Ta5Si (Cmmm)
functional: r2SCAN meta-GGA
L* value: 80
a* (CIELAB colour): 1
colour coordinate b*: 5
C* (CIELAB color): 6

AcZnSbO5 (C2/c, no. 15)
functional: r2SCAN shifted to the HSE06 gap
n (λ = 589 nm, E at 29° to c): 1.91
index of refraction at 589 nm along a principal axis tilted 49° from a: 1.96
refractive index nb at 589 nm: 1.97

RbK2RhH6 (Fm-3m, no. 225)
functional: r2SCAN meta-GGA
electron band mass: 0.52 m0

CaMg14Zr (P4/mmm, no. 123)
functional: r2SCAN meta-GGA
real part ε1 of the complex permittivity for 633 nm light: -20
imaginary part of the dielectric function at 633 nm: 20

C9H14O3 (P-1, no. 2)
functional: HSE06 hybrid DFT
calculated bandgap: 4.5 eV

RbSbSeO6 (P312)
functional: r2SCAN meta-GGA
E_f: -1.2 eV/atom

ZnNiPuO6 (C2/c, no. 15)
functional: r2SCAN+U
Ni-projected spin moment magnitude from a calculation with spin-orbit coupling: 1.00 μB
Pu-projected spin moment magnitude from a calculation with spin-orbit coupling: 1.08 μB

SrCuP2O7 (P21/c, no. 14)
functional: r2SCAN meta-GGA
elastic constant C11: 106 GPa
elastic constant C12: 54.0 GPa
elastic constant C13: 51.9 GPa
elastic constant C22: 160 GPa
elastic constant C23: 42.8 GPa
elastic constant C33: 119 GPa

Hf4CoSi (P4/mcc, no. 124)
functional: r2SCAN meta-GGA
magnitude of CQ(Co): 30.9 MHz
position of the highest-frequency peak in the cobalt NQR spectrum: 6.61 MHz
Vzz(Si): 4.65 ×10²¹ V/m²
ηQ(Si): 0.00

Gd4ReBr4 (P4/ncc, no. 130)
functional: r2SCAN+rVV10
volume: 29 Å^3/atom

La2SiCl2 (R-3m, no. 166)
functional: r2SCAN+rVV10 shifted to the HSE06 gap
RI (long-wavelength limit): 3.42
high-frequency dielectric constant: 11.7
refractive index at a wavelength of 589 nm: 2.50
optical anisotropy Δn in the long-wavelength limit: 0.989
birefringence Δn at 589 nm: 1.202
threshold energy for direct absorption of 1 per micrometer: 0.80 eV

CoSeCl (P3m1, no. 156)
functional: HSE06 hybrid DFT
calculated bandgap: 2.4 eV

Ag2Bi2S3Cl2 (P-1, no. 2)
functional: r2SCAN meta-GGA
volume: 24 Å^3/atom
experiment: volume 23.71 Å³/atom (diffraction)

CoFeTa4O12 (Cmmm, no. 65)
functional: r2SCAN+U
band-gap shift per unit pressure: -14.9 meV/GPa
calculated slope of Eg versus the natural logarithm of volume: 3.07 eV
d ln μ/d ln V of the magnetic moment μ: 0.07
bulk modulus: 205 GPa

Ba5Bi5Sb2 (C2/m)
functional: r2SCAN+rVV10
volume: 40 Å^3/atom

TlCuSn2S4 (Cmcm, no. 63)
functional: r2SCAN meta-GGA
reflectance at 450 nm: 33 %
reflectance at 550 nm: 26 %
reflectance at 633 nm: 25 %
reflectance at 650 nm: 24 %